Calculated properties

formula; space group; case; functional; result; lab value
Li3YBi2; P-3m1; temperature: 300, doping: 20; r2SCAN meta-GGA; theoretical band gap with spin-orbit coupling, negative for an overlap -0.46 eV; -
Ga2SiF6; Fm-3m; -; HSE06+D3; net magnetic moment 0.00 μB/atom; -
Zr2SbN; P63/mmc; -; r2SCAN meta-GGA; volume 17.5 Å³/atom; -
Mo3Ir; Pm-3n; -; r2SCAN meta-GGA; formation energy -0.10 eV/atom; -
LiNiRuGe; P42/mmc; -; r2SCAN meta-GGA; "density 8.35 g/cm³; energy above competing phases -2 meV/atom; cohesive energy 4.39 eV/atom; states at Fermi level 0.35 per eV per atom"; -
calcium silicon nitride (CaSiN2); I-42d; gap: G0W0; the Bethe-Salpeter equation (on r2SCAN's bands, from G0W0's gap); theoretical photon energy of the first bright exciton (counted from G0W0's gap) 5.80 eV; -
BaPtSb; P63/mmc; -; r2SCAN meta-GGA; formation energy -1.09 eV/atom; -
Ti2NH2; P-3m1; -; r2SCAN meta-GGA; resistivity at 300 K of a square wire 8 nm wide in r2SCAN 22.8 μΩ cm; -
dithallium tritelluride (Tl2Te3); Cc; -; r2SCAN meta-GGA; electronic permittivity 18.29; -
LuRu; Pm-3m; -; DFT-LDA; volume 17.1 Å³/atom; volume = 18.45 Å³/atom (diffraction)
Hf2In3CCl2; P-3m1; wavelength: 633, thickness: 10; r2SCAN+rVV10, for the best-conducting or the mean polarisation; energy of the lowest plasmon for the best-conducting or the mean polarisation 5.36 eV; -
Hf2CP; P63/mmc; -; r2SCAN meta-GGA; "density 10.95 g/cm³; energy above competing phases 25 meV/atom; cohesive energy 7.17 eV/atom; states at Fermi level 0.37 per eV per atom"; -
YPdGa; Pnma; wavelength: 633, thickness: 10; PBE, from the optical spectrum; plasma energy of the free electrons 3.78 eV; -
CuZn; Pnma; -; DFT (PBEsol); rise of pressure for each kelvin at fixed volume and 300 K by PBEsol 6.93 MPa/K; -
ordered Na0.5Li2.5Sn; I-42d; -; r2SCAN meta-GGA; "least plasma energy over polarisations 3.63 eV; share of sunlight that a flat surface absorbs 39 %; plasmonic quality −ε1/ε2 at 633 nm 0.00; reflectance at 633 nm 17 %; contrast of the reflectance between polarisations at 633 nm 20 points; ratio of the second-greatest to the greatest of the three principal plasma energies 0.86"; -
Cs2PdP2; Cmcm; -; r2SCAN+rVV10; formation energy -0.67 eV/atom; -
AcBO3; P21/m; temperature: 300; Boltzmann equation in PET-MAD, on a structure that the potential relaxed and DFT didn't; "share of the lattice thermal conductivity that is tunnelling between modes at 300 K by the Boltzmann equation in a learned potential 9 %; share of the heat-carrying phonons' scattering that is by four-phonon collisions at 300 K by the Boltzmann equation in a learned potential 9 %; free path beyond which half of the heat is carried at 300 K by the Boltzmann equation in a learned potential 15.6 nm"; -
LaRhP; P-6m2; -; DFT (PBEsol); theoretical band gap 0.00 eV; LaRhP (I41md): band gap = 0 eV (a metal, no gap)
LaRhSi; P213; -; anisotropic Eliashberg theory in PBEsol; superconducting temperature by anisotropic Eliashberg theory 0.0 K; superconducting temperature = 4.35 K (cubic)
La3S4; I-43d; -; r2SCAN meta-GGA; formation energy -2.47 eV/atom; formation enthalpy = -401 kcal/mol (298 K)
Li6Ba2Au; Cmcm; -; r2SCAN+rVV10; volume 27.9 Å³/atom; -
trirutile lithium hexafluorotitanate; -; -; HSE06 hybrid DFT; theoretical band gap 6.79 eV; -
Rb2TlSn3F9; Pm; -; r2SCAN meta-GGA; net magnetic moment 0.00 μB/atom; -
AuPH2; P3121; -; r2SCAN+rVV10; net magnetic moment 0.00 μB/atom; -